Computed values

formula  space group  system  functional  remark  theoretical band gap [eV]  observed
Cd4Zn3S6Se  R3m  biaxially strained by -1% in the (0001) plane  HSE06  -  1.7  -
FrTl2NbS4  I-42m  -0.8% [110] uniaxial strain  HSE06  -  3.3  -
rocksalt AlN  -  -  TASK  -  6.4  AlN (wurtzite, P63mc): band gap 6.2 eV (300 K, direct)
LaNbO4  P21/c  -  PBEsol0  -  4.2  LaNbO4 (monoclinic fergusonite, C2/c): band gap 4.35 eV (powder, UV-vis diffuse reflectance)
Ca2CoO3  P-3m1  in the Ca2MnO3 lattice  HSE06  doubtful  4.1  -
yavapaiite-type SrGeP2O8  C2/m  -  mBEEF  -  5.3  -
NbPd6Ga  P4/mmm  -  HSE06  -  0.0  -
MgSn3O4  Cmcm  -  rev-vdW-DF2  -  0.0  -
Ca4AsP11  P1  biaxially strained by +1% in the (100) plane  r²SCAN  -  1.4  -
Na3LiTe2  P-4m2  -  HSE06  -  3.0  -
MgZnO2  P4/mmm  +3% [110] uniaxial strain  optB88-vdW  -  1.5  Mg0.5Zn0.5O (alloy): band gap 4.5 eV (film)
Ca2CuB  R3m  -  HISS+SOC  -  0.0  -
Fe3Ge  Fm-3m  -1.2% [111] uniaxial strain  PBEsol+DMFT  -  0.0  -
SnMgSe2  P63mc  +0.8% uniaxial strain along [1-100]  HSE06  -  1.5  -
Cs2SnCl4Br2  C2/m  -  r²SCAN+D3(BJ)  -  2.6  -
In2PSb  Pmc21  -  r²SCAN0  -  1.3  -
MnFe2Ga  Fm-3m  -  PBEsol+DMFT  not the ground state  0.0  -
CdN6  C2  -1.2% [100] uniaxial strain  HSE06  -  3.5  -
YAg5As  P4/mmm  -  LDA (VWN)  -  0.0  -
SiSe2F5  C2/m  -  r²SCAN+SOC  -  0.0  -
Ta4Te5Se3  Cm  -  r²SCAN+D3(BJ)  -  0.0  -
TiMo2SiC4  P3m1  -  HSE06  doubtful  0.3  -
zinc-blende InP  F-43m  +2.4% shear strain between [110] and [001]  HSE06  -  1.3  unstrained InP (cubic (-43m), F-43m): band gap 1.35 eV
CaYIr2Rh2  Imm2  -  HSE06  -  0.0  -
SnGeSi6  Pm  -  GFN1-xTB (tight binding)  -  0.0  -
Mg2SSe  P-4m2  -  HSE06  -  3.9  -
LaYAuGe  Amm2  -  HSE06  -  0.0  -
SrO  P63/mmc  from an initial WZ structure  r²SCAN0  -  4.9  SrO (Fm-3m): band gap 5.8 eV
AlBN2  Pm  biaxially strained by -0.75% in the (100) plane  LDA  -  1.3  -
HfZrS2Te2  Cm  +1% biaxial strain in the (100) plane  LDA  -  0.0  -
LiI  P63/mmc  -  HSE06  -  4.8  LiI (NaCl structure, Fm-3m): band gap 6.1 eV
double perovskite Ba2HoSbO6  -  biaxially strained by -4.5% in the (001) plane  r²SCAN  not the ground state; doubtful: the run may have ended in a false, metastable or unconverged electronic or spin state  0.0  -